DFT results

IGZO (space group R3m, no. 160), +1.5% shear strain between [0001] and [11-20] by r2SCAN => calculated smallest direct gap 1.715 eV; vs measured: unstrained InGaZnO4 (R-3m): band gap 3.5 eV (single crystal)
VCrNi8 (space group P4/m), +2.4% biaxial strain in the (001) plane by SevenNet-0 (machine-learned potential) (remark: without LO-TO splitting) => highest zone-center phonon frequency 283 cm-1
lanthanum oxytelluride (space group I4/mmm, no. 139), +1.5% uniaxial strain along [110] by LAK => calculated smallest direct gap 2.657 eV
Sc2Rh6B (space group Fm-3m, no. 225) by HISS => density of states within about 0.2 eV of the Fermi level 0.440 states/eV per atom
L12 Fe3Ge, -0.8% biaxial strain in the (001) plane by HSE06 => net magnetic moment 2.13 μB/atom; vs measured: unstrained Fe3Ge (Pm-3m): net moment 1.65 μB/atom (by magnetisation measurements)
Ti2TaSn (space group Cmcm, no. 63) by r2SCAN+SOC => formation energy -0.30 eV/atom
TaNb2Mo3Al2 (space group C2, no. 5) by SevenNet-l3i5 (machine-learned potential) => bulk modulus 186 GPa
SrAu2SiS3Se (space group P1) by HSE06 => bulk modulus 21 GPa
YTi2N3 (space group I4/mmm, no. 139) by LDA => density of states within about 0.2 eV of the Fermi level 0.394 states/eV per atom
ScIr2AuB2 (space group Cmmm) by r2SCAN => formation energy -0.36 eV/atom
InSnBr3 (space group C2/m, no. 12) by PBEsol => hole mass (harmonic mean over directions) 0.525 m_e, shear modulus (Hill average) 5.33 GPa, Young's modulus (Hill average) 13.94 GPa, highest zone-centre vibration of the computed cell 162.7 cm⁻¹, Poisson's ratio (Hill average) 0.308, longitudinal speed of sound in a polycrystal 2.042 km/s
RaAuSeF (space group P4/nmm, no. 129), -0.5% biaxial strain in the (110) plane by HSE06 => lattice constant a 4.472 Å, lattice constant c 9.382 Å, density 9.221 g/cm³, mean distance to the nearest neighbour 2.746 Å, shortest distance from Ra to its first shell of neighbours 2.730 Å, longest distance from Ra to its first shell of neighbours 2.730 Å
MgSbSe2Br (space group C2/m, no. 12) by PBEsol => bulk modulus 32 GPa
NbAu5 (space group Cmmm), -0.8% uniaxial strain along [001] by PBEsol => density of states within about 0.2 eV of the Fermi level 0.857 states/eV per atom, energy relative to the unstrained cell 0.081 meV/atom, uniaxial stress, positive in tension -0.415 GPa
dizirconium silicide (space group I4/mcm, no. 140) by HSE06 => lowest optical phonon at the zone centre (negative if imaginary) 151.5 cm⁻¹
barium thioaluminate (space group I422, no. 97) by SG4 => elastic constant C33 107.3 GPa, elastic constant C44 21.39 GPa, Poisson's ratio (Hill average) 0.254, longitudinal speed of sound in a polycrystal 4.530 km/s, transverse speed of sound in a polycrystal 2.603 km/s, elastic Debye temperature 296.1 K
H3BOF4 (space group P-1, no. 2), at 6 GPa by r2SCAN+D4 => volume 7.4 Å³/atom; vs measured: H3BOF4 (P-1) at ambient pressure: volume 9.84 Å³/atom (diffraction)
Cd2Zn4S2TeSe3 (space group C2, no. 5) by HSE06 => calculated band gap 1.93 eV
Y2In2BN5 (space group R-3m, no. 166) by PBEsol => mean electron effective mass 0.14 m_e
SnGeSe4 (space group C2, no. 5), -2% uniaxial strain along [100] by LMBJ => calculated smallest direct gap 2.285 eV
SrNiSeO6 (space group P312, no. 149) by SG4 (remark: doubtful) => static dielectric constant 11.3
ScZrAl (space group I4mm, no. 107) by HSE06 => calculated band gap 0.00 eV
In2SnBi2 (space group C2/m, no. 12) by rev-vdW-DF2 (remark: doubtful) => density of states within about 0.2 eV of the Fermi level 0.511 states/eV per atom
K2Mg2AsSb (space group P4mm, no. 99) by B1WC => calculated band gap 1.84 eV
MgZnSe2 (space group R-3m) by SevenNet-l3i5 (machine-learned potential) => volume 20.2 Å³/atom
KRbGeAs2 (space group Ima2, no. 46) by GW (G0W0 from r2SCAN) => calculated band gap 1.95 eV
SrO2 (space group Cmcm), +2.25% uniaxial strain along [001], other dimensions held by HSEsol => calculated smallest direct gap 4.725 eV
YGaAlAs3 (space group C2221, no. 20) by B3PW91 => calculated band gap 2.13 eV
AgPbF6 (space group P-1, no. 2) by HSE06 => density of states within about 0.2 eV of the Fermi level 0.304 states/eV per atom
Ni2CuAl3 (space group Cmmm, no. 65) by mBEEF => volume 12.0 Å³/atom
Mo2VC (space group P63/mmc, no. 194) by SCAN+rVV10 => density of states within about 0.2 eV of the Fermi level 0.539 states/eV per atom, spin polarisation near the Fermi level 24.36 %, largest spin moment on one atom 1.032 μB
WNbS4 (space group P-6m2, no. 187) by r2SCAN => calculated band gap 0.00 eV